Calculated properties

- PdNi (space group Pmmn, No. 59): PET-OMat-S (machine-learned potential) formation energy 0.03 eV per atom
- Ti₃CN₂ (space group P3̄m1, No. 164), (101̄0) surface plane, t_film = 5.2 Å: PET-MAD-S 1.6 (machine-learned potential) surface energy 3.39 J/m²
- antimony trisulfide (space group Pnma, No. 62), atomically thin sheet, layer number N = 1: PBE+D3 ionization energy 5.69 eV
- YAgF₄ (space group R3̄m, No. 166), calcium dopant on an yttrium site (Ca_Y), 1 of 4 replaced: PET-OMat-S (machine-learned potential) substitution energy 2.95 eV
- Pt (space group Fm-3m), (001) surface, 11.7 Å film: DFT-PBEsol theoretical band gap 0.00 eV; vs lab value: bulk Pt (Fm-3m): band gap 0 eV (a metal, no gap)
- orthorhombic PtSi (space group Pnma), neutral N interstitial, 32-atom cell: DFT-PBE density of states within about 0.4 eV of the Fermi level 0.219 states/eV per atom
- bcc indium, (111) surface plane, t_film = 6.6 Å: DFT (LDA) (remark: doubtful: it includes the strain energy of another functional's geometry) surface energy 0.51 J/m²; vs lab value: In (I4/mmm): mean surface energy 0.63 J/m² (generally measured just below the melting point)
- beta-NaFeO2-type magnesium silicon nitride, (010) surface plane, t_film = 13.0 Å: DFT-HSE06 theoretical smallest direct gap 4.439 eV; vs lab value: MgSiN2 (Pna21): smallest direct gap 6.35 eV (film, optical transmittance)